AgNiSnO4 (Imma, no. 74) by PBE+U => formation energy -1.30 eV/atom
Sc3InGaN5 (R3m, no. 160) by HSE03 => calculated smallest direct gap 2.742 eV
Bi2O2Se (bismuth oxyselenide) (I4/mmm, no. 139), +0.8% biaxial strain in the (001) plane by GLLB-SC => calculated band gap 1.58 eV
Ni2CuSn (F-43m, no. 216), at 8 GPa by DFT (LDA) => density of states within about 0.2 eV of the Fermi level 0.537 states/eV per atom, mean Fermi velocity 6.334 10⁵ m/s
1T'-tantalum(IV) telluride, -2% uniaxial strain along [100] by PBE+D3(BJ) => longest distance from Ta to its first shell of neighbours 2.891 Å, mean transverse strain 0.462 %
MnBr2 (manganous bromide) (C2/m, no. 12) by hybrid DFT (HSE06) => net magnetic moment 0.00 μB/atom
Y3Ni13B2 (P6/mmm, no. 191), +1.5% biaxial strain in the (0001) plane, other dimensions held by DFT-PBE => calculated band gap 0.00 eV
TiTa (Cmmm, no. 65), on the lattice of TiW by PBEsol+SOC => density of states within about 0.2 eV of the Fermi level 1.441 states/eV per atom, mean Fermi velocity 4.039 10⁵ m/s
CuFe7C2 (P4/mmm, no. 123) by PET-OMat-S (machine-learned potential) => lowest optical phonon at the zone centre (negative if imaginary) 48.18 cm⁻¹
TaNbC2 (P-6, no. 174) by PET-OMAD-S (machine-learned potential) => shear modulus (Hill average) 124.4 GPa, Young's modulus (Hill average) 323.0 GPa, elastic constant C11 404.6 GPa, elastic constant C12 212.0 GPa, elastic constant C13 148.6 GPa, elastic constant C33 586.9 GPa
NiSi (nickel monosilicide) (P6_3/mmc, no. 194), started as NiAs type by DFT (r2SCAN) (remark: doubtful: it includes the strain energy of another functional's geometry) => formation energy -0.37 eV/atom; vs measured: NiSi (Pnma): formation enthalpy -85.3 kJ/mol (298 K)
alpha-LiSiNO, -2.4% uniaxial strain along [010] by vdW-DF-C09 => volume 9.8 Å³/atom
FeCo2 (P-3m1) by EAM (force field) => volume 11.2 Å³/atom
FePtNi2 (Pmma, no. 51), -2.4% uniaxial strain along [100] by PET-OMat-S (machine-learned potential) => volume 12.3 Å³/atom
Ag2SnWO6 (R-3) by DFT (LDA) (remark: doubtful: it includes the strain energy of another functional's geometry) => formation energy -1.56 eV/atom
Cd2MgS3 (P3m1, no. 156), +1.2% biaxial strain in the (0001) plane by DFT-PBEsol => mean electron effective mass 0.16 m_e
WMoS4 (P-6m2, no. 187), +1.5% uniaxial strain along [0001], other dimensions held by rev-vdW-DF2 (remark: without LO-TO splitting) => highest zone-center phonon frequency 459 cm-1
Al2B3N5 (R3m) by CHGNet 0.3.0 (machine-learned potential) => volume 7.7 Å³/atom
SnSi3O8 (Pmmm, no. 47) by MACE-MPA-0 (machine-learned potential) (remark: without LO-TO splitting) => highest zone-center phonon frequency 940 cm-1
AlSc3O6 (R3) by DFT-PBEsol (remark: doubtful) => hole mass (harmonic mean over directions) 1.427 m_e
BiSb3Se3Te3 (R3m) by PET-OMAD-S+D3(BJ) (machine-learned potential) (remark: without LO-TO splitting) => highest zone-center phonon frequency 196 cm-1
CaCdZn10 (P6/mmm, no. 191) by DFT (r2SCAN) => volume 16.8 Å³/atom
LiZnPO4 (lithium zinc orthophosphate) (I-4, no. 82), -1% uniaxial strain along [001] by HSE06@PBE => calculated band gap 6.19 eV
γ-molybdenum monocarbide, at 10 GPa by DFT (r2SCAN) => density of states within about 0.2 eV of the Fermi level 0.189 states/eV per atom, mean Fermi velocity 6.034 10⁵ m/s, enthalpy relative to the NiAs type structure -189.5 meV/atom
BaAg2SnS4 (I222), -0.5% biaxial strain in the (001) plane by DFT-PBEsol => volume 24.1 Å³/atom; vs measured: unstrained BaAg2SnS4 (I222): volume 24.78 Å³/atom (diffraction)
RhCo2 (P-6m2), +2% uniaxial strain along [0001] by DFT-PBE => volume 12.4 Å³/atom
TaVO4 (Cmmm) by PW91 => net magnetic moment 0.33 μB/atom
InGaTeSe (P2/m), +0.8% uniaxial strain along [001] by DFT-PBE => density of states within about 0.4 eV of the Fermi level 0.390 states/eV per atom, energy relative to the unstrained cell 0.116 meV/atom, uniaxial stress, positive in tension 0.268 GPa
WOS (Cmmm, no. 65) by DFT-PBEsol => volume 14.1 Å³/atom
Cu2GaAlO4 (P-3m1, no. 164), on the lattice of Cu2InAlO4 by SevenNet-0 (machine-learned potential) => shear modulus (Hill average) 45.53 GPa, Young's modulus (Hill average) 119.2 GPa, elastic constant C11 136.9 GPa, elastic constant C12 67.50 GPa, elastic constant C13 57.06 GPa, elastic constant C33 373.0 GPa
CaMg (Pm-3m, no. 221) by DFT-PBE => calculated band gap 0.00 eV
Li4Fe3CoSe8 (R-3m) by DFT (LDA) => density of states within about 0.4 eV of the Fermi level 0.691 states/eV per atom, spin polarisation near the Fermi level -56.99 %, largest spin moment on one atom 0.951 μB